Q: What does G0W0+BSE give for PbSbAsO6 (P312)?
A: The refractive index at 589 nm including excitonic effects is 2.104.

Task: estimate the DFT (PBEsol) result for LaMn2GeSi (I4mm) (FM).
Answer: lattice parameter along the a axis 3.982 Å, unit-cell parameter c 10.68 Å, volumetric mass density 6.850 g cm⁻³ and mean NN distance 2.516 Å

Q: What does N12 give for Na2SnBrI3 (I4mm) (under 6 GPa) (remark: doubtful: the k-mesh, or the interpolation on it, may be too coarse)?
A: The directional harmonic mean hole mass ⟨1/mh*⟩⁻¹ is 0.141 m_e.

Task: estimate the DFT (PBEsol) result for bismuth niobate (BiNbO4) (Cmcm).
Answer: median of the energy distribution of optical transitions 6.633 eV

Q: What does GFN1-xTB (tight binding) give for MgTi2O4 (Fd-3m)?
A: The calculated Eg is 0.00 eV.

Q: What does r2SCAN meta-GGA give for germanium carbide (GeC) (R3m)?
A: The volumetric mass density is 5.892 g cm⁻³, the mean NN distance is 1.977 Å, the lattice parameter along the a axis is 3.228 Å, the unit-cell parameter c is 71.39 Å and the average distance from the Ge site to its 4 nearest neighbors is 1.979 Å.

Task: estimate the r2SCAN meta-GGA result for Ti2Co2Ag (P4/mbm).
Answer: volumetric mass density 7.760 g cm⁻³, mean NN distance 2.525 Å, lattice parameter along the a axis 6.942 Å, unit-cell parameter c 2.854 Å and average distance from the Ti site to its 6 nearest neighbors 2.489 Å

Task: estimate the AM05+U result for Cd5MgS3Te3 (Cm).
Answer: calculated Eg 0.68 eV

Q: What does B3PW91 give for indium(III) nitride (InN) (P4_2/mnm)?
A: The calculated Eg is 1.13 eV.
When InN (phase not stated) is measured, the band gap is 0.7 eV (approximate, revised value).

Q: What does r²SCAN-L give for ordered Be2Hf0.25Ti0.75 (Fmmm)?
A: The DOS near EF (about ±0.4 eV) is 0.608 states/eV per atom.

Task: estimate the SCAN result for RuCuP (F-43m).
Answer: DOS near EF (about ±0.2 eV) 0.476 states/eV per atom and mean carrier speed at the Fermi energy 6.381 10⁵ m/s

Q: What does PET-OMat-S (machine-learned potential) give for Co3Ru7 (C2/m) (remark: without LO-TO splitting)?
A: The highest optical phonon frequency at Γ is 221 1/cm.

Task: estimate the r2SCAN meta-GGA result for HfGa2-type TiAl2 ((100) plane strained biaxially by -1.6%).
Answer: unit-cell parameter c 23.76 Å, volumetric mass density 3.673 g cm⁻³, mean NN distance 2.698 Å, minimum distance from Ti to its nearest neighbors 2.688 Å, distance from Ti to its farthest first-shell neighbor 2.995 Å and strain component in the direction normal to (100) 1.022 %
Experiment gives unstrained TiAl2 (I41/amd) a = 3.971, c = 24.313 Å (powder, X-ray diffraction) and a density of 3.512 g/cm³ (X-ray density).

Task: estimate the PET-OMat-S (machine-learned potential) result for Ag2CuAl2 (C2/m).
Answer: volume 15.6 Å³/atom

Q: What does PBE0@PBE give for Na3CaYS4 (P-43m)?
A: The calculated Eg is 4.82 eV.

Q: What does r2SCAN meta-GGA give for ordered In0.5Ga0.5BAs2 (P1) ((001) plane strained biaxially by -0.75%)?
A: The volume is 19.0 Å³/atom.

Task: estimate the r2SCAN meta-GGA result for AgCu8 (P-31m) (+0.5% strain applied along the [1-100] axis).
Answer: mean transverse strain ε_trans -0.152 %

Task: estimate the DFT (PBEsol) result for Ta4TiNbFe2 (P4/mmm).
Answer: DOS near EF (about ±0.2 eV) 0.691 states/eV per atom, spin polarisation near the Fermi level 3.07 %, highest spin moment of any atom 0.714 μ_B and local orbital moment on the most magnetic species 0.022 μ_B

Q: What does r2SCAN meta-GGA give for IrCuAl2 (Cmme) (under uniaxial strain of -2.4% in the [010] direction, other dimensions fixed)?
A: The calculated Eg is 0.00 eV.

Q: What does vdW-DF-cx give for LaCoAl6 (P4/mmm) (at the lattice parameters of LaCoGa6)?
A: The DOS near EF (about ±0.2 eV) is 0.410 states/eV per atom.

Q: What does r2SCAN meta-GGA give for rhombohedral BiFeO3 (R3c)?
A: The volume is 12.4 Å³/atom.
Experimentally, BiFeO3 (R3c) has a volume of 12.36 Å³/atom (296 K, diffraction).

Q: What does HISS give for C6H4S4 (P2_1/c) (under 6 GPa)?
A: The electron effective mass m* is 0.93 m_e.

Q: What does rVV10 give for C20H20F6O4PS12 (P-1) (-0.75% strain applied along the [010] axis)?
A: The volume is 11.7 Å³/atom.
As measured, unstrained C20H20F6O4PS12 (P-1) has a volume of 12.20 Å³/atom (293 K, diffraction).

Task: estimate the DFT (PBEsol) result for ZrTaNbSb (I4/mmm).
Answer: DOS near EF (about ±0.2 eV) 0.684 states/eV per atom, GH 67.04 GPa, Hill-averaged Young's modulus 176.0 GPa, C11 271.1 GPa, C12 91.31 GPa and C13 99.17 GPa